First-principles data

- TbVO4 (I41/amd): vdW-DF3-opt2 bulk modulus 139 GPa; vs experiment: bulk modulus = 122 GPa (zircon, powder, 300 K, high-pressure synchrotron XRD)
- NdB6 (Pm-3m): revTPSS bulk modulus 180 GPa; vs experiment: bulk modulus = 205 GPa (single crystal, 200 K, ultrasonic)
- PbAlO(BO3) (Pnma): MS2, Reuss's bound, as under hydrostatic pressure bulk modulus 75 GPa
- ReB4 (P63/mmc): r2SCAN meta-GGA bulk modulus 323 GPa
- CaWO4 (calcium tungstate) (I41/a, #88): PBE+D3 bulk modulus 79 GPa; vs experiment: bulk modulus = 76.5 GPa (scheelite, single crystal, 298 K, adiabatic)
- α-spodumene (LiAlSi2O6): optB86b-vdW bulk modulus 139 GPa; vs experiment: bulk modulus = 123.5 GPa (spodumene, single crystal, 298 K, adiabatic)
- Re2C (P63/mmc, #194): B3LYP bulk modulus 404 GPa; vs experiment: bulk modulus = 375 GPa (single crystal, single-crystal XRD under compression)
- hexagonal chromium monohydride (P63/mmc, #194): RPBE bulk modulus 236 GPa; vs experiment: bulk modulus = 248 GPa (298 K, DAC XRD compression)
- Mg2Si (Fm-3m): r²SCAN+rVV10 bulk modulus 59 GPa; vs experiment: bulk modulus = 55 GPa
- NbSe3 (niobium triselenide) (P21/m, #11): optB86b-vdW, Reuss's bound, as under hydrostatic pressure bulk modulus 41 GPa
- ε-cobalt monosilicide: PBE0 bulk modulus 211 GPa; vs experiment: bulk modulus = 207 GPa
- AlSb (F-43m): SCAN bulk modulus 56 GPa; vs experiment: bulk modulus = 58.2 GPa
- L12 Zr3Al: BEEF-vdW bulk modulus 101 GPa
- B1 calcium oxide: RPBE bulk modulus 95 GPa; vs experiment: bulk modulus = 110 GPa (NaCl type)
- Ti3AlC2 (P63/mmc): DFT (PBEsol) bulk modulus 168 GPa; vs experiment: bulk modulus = 165 GPa (sound velocities)
- hcp Cd (P63/mmc): r²SCAN+D3 bulk modulus 55 GPa; vs experiment: bulk modulus = 46.7 GPa (300 K)